DFT results

Zn2EuSb2 in P-3m1
functional: DFT-PBEsol
density of states within about 0.2 eV of the Fermi energy: 0.898 states/eV per atom
spin polarization around the Fermi energy: 90.79 %
largest atomic spin magnetic moment: 6.581 μ_B

HfCr4Zn3 in P4/mmm
functional: DFT-PBEsol
remark: not the ground state
average volume per atom: 14.5 Å³ per atom

chalcopyrite AgGaS2 in I-42d, +1.2% biaxial strain in the (100) plane
functional: DFT-PBEsol
orientationally averaged effective hole mass (harmonic average): 0.353 m₀
median of the optical transition energies: 5.113 eV
elastic strain energy: 1.133 meV/atom
mean in-plane stress (negative in compression): 0.776 GPa

C6H15N3O7 in P2_1, at 1.5 GPa
functional: HSE06+D3(BJ)
remark: without LO-TO splitting
top zone-centre optical mode: 3479 1/cm

Sr2MnGe2OS6 in P-421m, no spin
functional: DFT-PBEsol
average volume per atom: 21.9 Å³ per atom
measured: Sr2MnGe2OS6 (P-421m): volume 23.42 Å³/atom (293 K, diffraction)

Cd2PbSiAs4 in I-42m
functional: DFT (r2SCAN)
ΔE_f: -0.11 eV/atom

Y3VO6 in R3
functional: CHGNet 0.3.0 (machine-learned potential)
bulk modulus: 129 GPa

C2H12B2N2 in P2_1/c, at 4 GPa
functional: HSE06+BSE
binding energy of the first direct exciton: 1.184 eV
first bright exciton energy E_X: 6.840 eV
n at 589 nm including e–h interaction: 1.835

TiCo6Al6 in Immm, -2% biaxial strain in the (001) plane
functional: DFT-PBEsol
average volume per atom: 12.2 Å³ per atom

CmO2 in Fm-3m
functional: DFT (r2SCAN)
average volume per atom: 13.2 Å³ per atom

Ti3Nb2Ru3 in Cmmm, +1.5% shear strain between [010] and [100]
functional: DFT (r2SCAN)
density of states within about 0.2 eV of the Fermi energy: 0.704 states/eV per atom
elastic strain energy: 0.661 meV/atom
shear stress τ: 1.011 GPa

SrCu2GeSe4 in P3221
functional: DFT-PBEsol
orientationally averaged effective hole mass (harmonic average): 0.185 m₀
median of the optical transition energies: 3.411 eV